We ran r2SCAN meta-GGA on LuZnIn (P6₃mc) and found that its net magnetic moment is 0.0 μB per atom.
We ran r2SCAN meta-GGA on Co₇Ga (Fm3̄m) and found that its net magnetic moment is 1.5 μB per atom.
When orthorhombic Bi₂Se₃ is calculated with GGA-PBE, the net magnetic moment is 0.0 μB per atom.
When Y₂Pt₃Zn (P6₃/mmc) is calculated with r2SCAN meta-GGA, the net magnetic moment is 0.0 μB per atom.
When RbTaTe₃ (P6₃/mmc) is calculated with r2SCAN+rVV10, the net magnetic moment is 0.0 μB per atom.
When Fe₂O₃ (Pna2₁) is calculated with r2SCAN+U+rVV10, the net magnetic moment is 0.0 μB per atom. Experimentally, Fe2O3 (Pna21) has a saturation moment per atom of 0.09378 μB (nanostructure, 5 K, SQUID magnetometry).
When YPd₂Tl (Fm3̄m) is calculated with r2SCAN meta-GGA, the net magnetic moment is 0.0 μB per atom.
We ran r2SCAN meta-GGA on CaLaFe2O6 (P-1) and found that its net magnetic moment is 0.0 μB per atom.
We ran PBE0 on SrLu₂Al₂O₇ (I4/mmm) and found that its net magnetic moment is 0.0 μB per atom.
We ran r2SCAN+rVV10 on KBiThS4 (Cmc21) and found that its net magnetic moment is 0.0 μB per atom.
We ran r2SCANh on KLaAlF₇ (P2₁) and found that its net magnetic moment is 0.0 μB per atom.
We ran r2SCAN meta-GGA on SrSi2 (P63/mmc) and found that its net magnetic moment is 0.0 μB per atom.